We ran PBEsol on SrMgSn2Se4 in P2/m and found that its volume is 26.2 Å³/atom.
We ran r2SCAN+D3(BJ) on triclinic C₅H₅N₃O in P-1, no. 2 (6 GPa) and found that its volume is 7.6 Å³/atom. Measurements on C5H5N3O (P-1) at ambient pressure find a volume of 9.62 Å³/atom (122 K, diffraction).
We ran MACE-MPA-0 (machine-learned potential) on hexagonal YPd₂Mg₃ in P6/mmm, no. 191 and found that its volume is 20.4 Å³/atom.
We ran Vashishta (force field) on keatite (SiO₂) and found that its volume is 13.6 Å³/atom. Experimentally, it has a volume of 13.22 Å³/atom (293 K, diffraction).
We ran r2SCAN+D3(BJ) on triclinic C₁₈H₁₆N₂O₄ in P-1, no. 2 and found that its volume is 9.2 Å³/atom. In the lab, C18H16N2O4 (P-1) shows a volume of 9.92 Å³/atom (293 K, diffraction).
We ran HSE06 on tetragonal CaHfN₂ in P4/nmm, no. 129 and found that its volume is 15.6 Å³/atom.
We ran rev-vdW-DF2 on trigonal Sn₂Zn₂TeSSe₂ in P3m1, no. 156 (2 GPa) and found that its volume is 26.2 Å³/atom.
We ran PBEsol on tetragonal PdAuCu₂In₈ in I4/mmm, no. 139 and found that its volume is 21.4 Å³/atom.
We ran r2SCAN+D3(BJ) on rhombohedral CH₆F₆N₃As in R-3m, no. 166 and found that its volume is 9.4 Å³/atom.
We ran HISS on monoclinic AgZnBi in C2/m, no. 12 ((010) plane strained biaxially by +2.4%) and found that its volume is 24.0 Å³/atom.
When tetragonal ScPt₅P in P4/mmm, no. 123 is calculated with MACE-MPA-0 (machine-learned potential), the volume is 15.8 Å³/atom.
When hexagonal In₂S in P6₃/mmc, no. 194 is calculated with PBEsol, the volume is 24.6 Å³/atom.
We ran MACE-MPA-0 (machine-learned potential) on monoclinic BiP in P2₁/m, no. 11 (0.5 GPa) (remark: doubtful) and found that its volume is 26.9 Å³/atom.
When rhombohedral Zr₂AuIn₃ in R-3m, no. 166 is calculated with r2SCAN, the volume is 21.2 Å³/atom.
When orthorhombic Sr₂NiAuAl₄ in Amm2, no. 38 is calculated with MACE-MPA-0 (machine-learned potential), the volume is 22.0 Å³/atom.
When MoPt4 in I4/m (-1.2% biaxial strain in the (001) plane) is calculated with PET-MAD-S 1.6 (machine-learned potential), the volume is 15.1 Å³/atom.
When tetragonal FePdN₂ in I-42d, no. 122 is calculated with PBEsol, the volume is 10.8 Å³/atom.
When tetragonal FeGaO₄ in I4₁md, no. 109 ((001) plane strained biaxially by -0.8%) is calculated with r2SCAN, the volume is 9.4 Å³/atom.
We ran LDA+U on CrF6 in R-3 and found that its volume is 10.9 Å³/atom.
When tetragonal zircon BiVO4 in I41/amd is calculated with MS0, the volume is 14.5 Å³/atom. In experiments on it, the volume is 14.63 Å³/atom (diffraction).
We ran r2SCAN+rVV10 on TaW3Te8 in P-6m2 and found that its volume is 26.2 Å³/atom.
We ran MS1 on hexagonal AgHF₂ in P6₃/mmc, no. 194 ((0001) plane strained biaxially by +1.6%) and found that its volume is 14.7 Å³/atom.
When trigonal Ti₃STe₅ in P3m1, no. 156 ((0001) plane strained biaxially by +1%) is calculated with r2SCAN+D3(BJ), the volume is 26.2 Å³/atom.
When orthorhombic Zn₂Cd₃S₃Se₂ in Imm2, no. 44 is calculated with r2SCAN, the volume is 24.2 Å³/atom.
When monoclinic Zr₂TiPtSe₈ in P2/m, no. 10 (4 GPa) is calculated with rev-vdW-DF2, the volume is 21.3 Å³/atom.
When orthorhombic Ag₂CdSnSe₃Te in Amm2, no. 38 is calculated with PET-OMat-S (machine-learned potential), the volume is 30.5 Å³/atom.
When tetragonal Ca₃Ag₂Ga in P4/mmm, no. 123 ((100) plane strained biaxially by -2%) is calculated with HSE06, the volume is 25.3 Å³/atom.
We ran PBEsol on tetragonal Sr₂Rh₂GeSi in P4mm, no. 99 ((001) plane strained biaxially by -1%) and found that its volume is 23.5 Å³/atom.
We ran PBEsol on rhombohedral NiMoH₆ in R-3m, no. 166 and found that its volume is 5.6 Å³/atom.
When rhombohedral In₃Ga₄P₄As₃ in R3m, no. 160 ((0001) plane strained biaxially by -4.5%) is calculated with SevenNet-l3i5 (machine-learned potential), the volume is 22.9 Å³/atom.
When W3Si2 in P4/mbm (+2% biaxial strain in the (001) plane) is calculated with r2SCAN, the volume is 14.5 Å³/atom.
When orthorhombic Al₅Sb₃Se₃ in Pmm2, no. 25 (+1.6% [010] uniaxial strain) is calculated with HSE06, the volume is 28.7 Å³/atom.